Computed values

At the r2SCAN+U level, HgNiO2 (space group R-3m) shows an atomic volume of 12.9 A^3/atom.

According to hybrid DFT (HSE06), ZnGeTe2 (space group R3m) has an atomic volume of 31.3 A^3/atom.

According to DFT (r2SCAN), PdLaSb (space group P63mc) has an atomic volume of 25.5 A^3/atom.

At the DFT (r2SCAN) level, AlScB4 (space group P6/mmm) shows an atomic volume of 9.2 A^3/atom.

At the DFT (r2SCAN) level, Ga3Ag (space group Pm-3m) shows an atomic volume of 17.7 A^3/atom.

At the r2SCAN+rVV10 level, SnBiLiTe3 (space group Imm2) shows an atomic volume of 30.2 A^3/atom.

At the DFT (r2SCAN) level, CaCu5-type YCu5 (space group P6/mmm) shows an atomic volume of 14.5 A^3/atom. Experimentally, YCu5 (P6/mmm) has a volume of 14.76 Å³/atom (diffraction).

At the DFT (r2SCAN) level, Pd5ScAs (space group P4/mmm) shows an atomic volume of 16.0 A^3/atom.

According to DFT (r2SCAN), Al3Ga5Zn4O16 (space group R-3m) has an atomic volume of 10.0 A^3/atom.

According to r2SCAN+D4, LaNH2I2 (space group Cmcm) has an atomic volume of 25.2 A^3/atom.

At the DFT (r2SCAN) level, PdFe2 (space group Cmcm) shows an atomic volume of 13.2 A^3/atom.

According to r2SCAN+rVV10, GeTe (space group Cmc21) has an atomic volume of 28.4 A^3/atom. Experimentally, GeTe (Fm-3m) has a volume of 27.16 Å³/atom (diffraction).

At the r2SCAN+rVV10 level, KC4 (space group Immm) shows an atomic volume of 19.0 A^3/atom.

According to DFT (r2SCAN), AlZn2O2N (space group Cmc21) has an atomic volume of 11.3 A^3/atom.

According to r2SCAN+U, V5TiO8 (space group Cm) has an atomic volume of 10.9 A^3/atom.

At the r2SCAN+rVV10 level, barium fluorogermanate (space group R-3m) shows an atomic volume of 13.6 A^3/atom. In the lab, it shows a volume of 13.63 Å³/atom (diffraction).